Calculated properties

Ge in Si(001) under −2% strain exposed to Te at Δμ_Te = −0.56 eV by r2SCAN => surface free energy 0.749 J m-2, chemical potential for surface clearing -1.19 eV, distance in chemical potential to a phase boundary 0.63 eV, seg. energy -0.00833 eV
Al₄La in I4/mmm by r2SCAN => net magnetization 0.00 μ_B/atom
TiFeRuSi in F-43m by r2SCAN => calculated lowest direct bandgap 0.72 eV
Tc₂VTi in Fm-3m by r2SCAN+rVV10 => volume per atom 14.0 Å³ per atom
Ca₂P₂Se₆ in R-3 by PBEsol, at the ground state's structure => estimated energy separation from the Ce³⁺ 5d state to the conduction band minimum 0.68 eV
SnAgY in P6₃mc by r2SCAN => ΔEf -0.67 eV atom⁻¹
Os₂TaEr in P4/mmm by r2SCAN => ΔEf -0.43 eV atom⁻¹
GeS in P-3m1 by r2SCAN+D4 => E_exf per unit area 14.5 meV/Å^2
H|Ge4Si2|Br at +2% strain with 20×10¹² electrons per cm² by LDA (rigid bands) => Stark shift ΔEg -9 meV, capacitance-equivalent thickness (CET) 1.83 nm
Ca₂BF₇ in C2/m by a calculation of Ce³⁺'s light (PBEsol ΔSCF and a learned potential's force constants) => width per band of the emission doublet of trivalent cerium at 300 K 208 meV
MgAgAs-type NiLuSb, (110) surface plane, spin-paired calculation by r2SCAN+rVV10 => γ_surf 1.68 J m-2
TiC electrode on a HfO₂/SiO₂ gate dielectric (1.8 nm/0.7 nm) with oxygen, contact and second planes containing respectively 3 nitrogen, 4 aluminum and 2 boron by drift-diffusion with the PBEsol/HSE06 barrier => threshold voltage 0.210 V
CuGeCl₃ in R3 by HSE06 => calculated Eg 3.21 eV
RbBr₂F in P6₃/mmc by r2SCAN => volume per atom 35.5 Å³ per atom
NaBiO2 in C2/c by DD-r2SCANH with spin-orbit coupling => calculated Eg 2.56 eV
GaP-based alloy (AlP fraction: 10%, dopant: Be, doping level: 10^19/cm³, growth temp.: 1000 °C, anion share: 0.4) by HSE (33% exact exchange) defect energies in mass action => log₁₀ of the valence-band hole concentration in cm⁻³ 18.96, compensating charge density (log10 of the value in cm⁻³) 17.55
ScRbO₂ in R-3m by r2SCAN => net magnetization 0.00 μ_B/atom
Cu₂Ge₅Te₄Se₈ in I-4 by r2SCAN => ΔEf -0.20 eV atom⁻¹
PbAgSc in P6₃mc, (10-12) surface plane by r2SCAN (remark: on the Ag side of (10−12), nearest to Ag and Sc) => adsorption energy ΔE_ads of CH₄ dissociated into neighboring fragments, calculated with r2SCAN -0.06 eV
TlBi(PO4)2 in I-4m2 by r2SCAN => ΔEf -1.88 eV atom⁻¹
Ba₂AsI in R-3m by r2SCAN => ΔEf -1.76 eV atom⁻¹
monoclinic GaAlO3 in C2/m by G0W0 with the Bethe-Salpeter equation (from r2SCAN) (remark: estimated for the indirect exciton, with the direct one at 5.93 eV) => calculated optical bandgap at the G0W0/BSE level 5.80 eV [measured: GaAlO3 (alloy, R-3c): band gap 6.45 eV (film, XPS energy-loss onset)]
GaAs-based mixed crystal with 40% AlAs and dopant densities of 10^19.75 beryllium and 10^19.45 tellurium atoms per cm³, grown with anion share 0.7 at 900 °C by r2SCAN => log10 of the solubility limit in cm⁻³ 20.52, dopant chemical potential relative to saturation -0.242 eV
Hf₈Ge₁₃Te₃ in P-1 by r2SCAN => density ρ 9.92 g/cm^3, energy above the convex hull of competing phases 26 meV/atom, cohesive energy per atom 5.07 eV atom⁻¹, electronic DOS g(EF) 0.18 per eV per atom
CsPbF3 in R3c, element: F, temperature: 800, vacancies: 0 by PET-MAD corrected by r2SCAN, by classical dynamics (remark: an upper limit) => base-10 logarithm of the fluorine tracer diffusion coefficient (or its upper limit) in the pristine crystal at 800 K from molecular dynamics using a DFT-corrected interatomic potential -6.76 cm²/s, log σ_ion (or upper bound) for F in the ideal lattice at T = 800 K -1.81 log₁₀ of S/cm
Ta₃Ba₂Li₂O₁₀ in I4/mmm, spin-paired calculation by r2SCAN => density ρ 7.72 g/cm^3, cohesive energy per atom 6.57 eV atom⁻¹, electronic DOS g(EF) 0.217 per eV per atom
Nb₆Mo₃O₃₈Se₆ in C2 by HSE06+D3 => net magnetization 0.00 μ_B/atom
TlCu₂YP₂ in P-3m1 by r2SCAN => volume per atom 19.6 Å³ per atom
Be₁₄HgS₁₅ in I-4 by r2SCAN => ΔEf -1.13 eV atom⁻¹
PdCs₂I₂Cl₄ in I4/mmm, (213) surface plane by r2SCAN+rVV10 => γ_surf 0.25 J m-2
PrPdCu4 in F-43m by BEEF-vdW (remark: 4f moments left out) => net magnetization 0.00 μ_B/atom
HfSr₂SiO₆ in Fm-3m by DD-r2SCANH with spin-orbit coupling => calculated Eg 7.14 eV